Computed values

1. CuPt-ordered GaAs0.5Sb0.5: PET-OMAD-S (machine-learned potential) (remark: without LO-TO splitting) highest optical phonon frequency at Γ 244 1/cm
2. CaTe (P63/mmc): PBEsol (remark: without LO-TO splitting) highest optical phonon frequency at Γ 179 1/cm
3. BaFe2ZrO6 (P4/mmm): SevenNet-l3i5 (machine-learned potential) (remark: without LO-TO splitting) highest optical phonon frequency at Γ 791 1/cm
4. MoS2, 2D sheet, +0.8% biaxial strain in its plane: REBO (force field) (remark: without LO-TO splitting) highest optical phonon frequency at Γ 501 1/cm
5. Li3TaNb2O9 (Cm): MACE-MPA-0+D3(BJ) (machine-learned potential) (remark: without LO-TO splitting) highest optical phonon frequency at Γ 904 1/cm
6. hexagonal CrSi2, -1.5% biaxial strain in the (0001) plane: LDA (remark: without LO-TO splitting) highest optical phonon frequency at Γ 501 1/cm [expt.: unstrained CrSi2 (P6422): highest zone-centre phonon = 456 cm⁻¹ (single crystal, 295 K, circularly polarised Raman)]
7. 2H-CuInO2 (P63/mmc): MACE-MPA-0 (machine-learned potential) (remark: without LO-TO splitting) highest optical phonon frequency at Γ 638 1/cm [expt.: CuInO2 (3-layer polytype, R-3m): highest zone-centre phonon = 678 cm⁻¹ (powder, Raman)]
8. Al2PAs (R3m), on the lattice of Ga2PAs: PBE (remark: without LO-TO splitting) highest optical phonon frequency at Γ 406 1/cm
9. GeWO5 (I4mm): MACE-MPA-0 (machine-learned potential) (remark: without LO-TO splitting) highest optical phonon frequency at Γ 952 1/cm
10. ordered In0.5Ga0.5AlO3 (R3): PBEsol (remark: without LO-TO splitting) highest optical phonon frequency at Γ 685 1/cm
11. MgSiNSb (P3m1): PBEsol (remark: without LO-TO splitting) highest optical phonon frequency at Γ 861 1/cm
12. LuYAl2O6 (I-42m): SevenNet-l3i5 (machine-learned potential) (remark: without LO-TO splitting) highest optical phonon frequency at Γ 757 1/cm
13. MnMoCS (P-6m2): MACE-MPA-0 (machine-learned potential) (remark: without LO-TO splitting) highest optical phonon frequency at Γ 372 1/cm
14. SnSi2O6 (C2): PBEsol+D3 (remark: without LO-TO splitting) highest optical phonon frequency at Γ 1006 1/cm
15. SnMoS4 (P-6m2), +1.5% biaxial strain in the (0001) plane: LDA (remark: without LO-TO splitting) highest optical phonon frequency at Γ 416 1/cm
16. alpha-SnO (P4/nmm), +1.6% biaxial strain in the (100) plane: LDA (remark: without LO-TO splitting) highest optical phonon frequency at Γ 470 1/cm
17. ordered AlSb0.25As0.5P0.25 (P-42m): PBE (remark: without LO-TO splitting) highest optical phonon frequency at Γ 383 1/cm
18. InB5N3As3 (Cm): PET-OMAD-S (machine-learned potential) (remark: without LO-TO splitting) highest optical phonon frequency at Γ 1272 1/cm
19. Ta3C2 (P63/mmc): PET-OMat-S (machine-learned potential) (remark: without LO-TO splitting) highest optical phonon frequency at Γ 657 1/cm
20. Ge4C (I-4m2): PBEsol (remark: without LO-TO splitting) highest optical phonon frequency at Γ 538 1/cm
21. WMo3O8 (R-3): MACE-MPA-0 (machine-learned potential) (remark: without LO-TO splitting) highest optical phonon frequency at Γ 623 1/cm
22. w-BN, +3% uniaxial strain along [0001], other dimensions held: PBE+D3(BJ) (remark: without LO-TO splitting) highest optical phonon frequency at Γ 1097 1/cm [expt.: unstrained BN (hexagonal, AA' stacking, P63/mmc): highest zone-centre phonon = 1367 cm⁻¹ (infrared spectroscopy)]
23. MoAl3 (I4/mmm): PBEsol (remark: without LO-TO splitting) highest optical phonon frequency at Γ 379 1/cm
24. Ca3Ga (Fm-3m): PBEsol (remark: without LO-TO splitting) highest optical phonon frequency at Γ 191 1/cm
25. trigonal LiNbO3, +1.6% uniaxial strain along [0001], other dimensions held: PBEsol (remark: without LO-TO splitting) highest optical phonon frequency at Γ 870 1/cm [expt.: unstrained LiNbO3 (R-3): highest zone-centre phonon = 738 cm⁻¹ (powder, Raman scattering)]
26. ordered HgSe0.4Te0.6 (I-4m2): Stillinger-Weber (force field) (remark: without LO-TO splitting) highest optical phonon frequency at Γ 204 1/cm
27. trigonal Te (P3121), -1.5% biaxial strain in the (10-10) plane: LDA (remark: without LO-TO splitting) highest optical phonon frequency at Γ 127 1/cm [expt.: unstrained Te (P3221): highest zone-centre phonon = 142 cm⁻¹ (Raman)]
28. ferroelectric orthorhombic ZrO2, +2% biaxial strain in the (100) plane: PBE (remark: without LO-TO splitting) highest optical phonon frequency at Γ 671 1/cm [expt.: unstrained ZrO2 (monoclinic, P21/c): highest zone-centre phonon = 753 cm⁻¹ (powder, Raman spectroscopy)]
29. L12 Ni3In: MACE-MPA-0 (machine-learned potential) (remark: without LO-TO splitting) highest optical phonon frequency at Γ 231 1/cm
30. La2ScMo (Pmm2): MACE-MPA-0 (machine-learned potential) (remark: doubtful: it relaxed to a cell whose proportions differ from the given one's by over 8%; without LO-TO splitting) highest optical phonon frequency at Γ 139 1/cm
31. TaSi (P63/mmc), at 4.5 GPa: LDA (remark: without LO-TO splitting) highest optical phonon frequency at Γ 488 1/cm
32. PbF4 (I4/mmm): PBE+D3(BJ) (remark: without LO-TO splitting) highest optical phonon frequency at Γ 581 1/cm